## LaP2 [Cc, monoclinic]
PBEsol results
a-axis length: 12.37 Å
b-axis length: 13.81 Å
cell length c: 8.721 Å
interaxial angle β in the conventional cell: 134.6 degrees
observed: a = 12.505, b = 13.942, c = 8.883 Å (on the paper's own axes)

## VRh2Ga [P4/mmm, tetragonal]
r2SCAN results
a-axis length: 2.806 Å
cell length c: 6.841 Å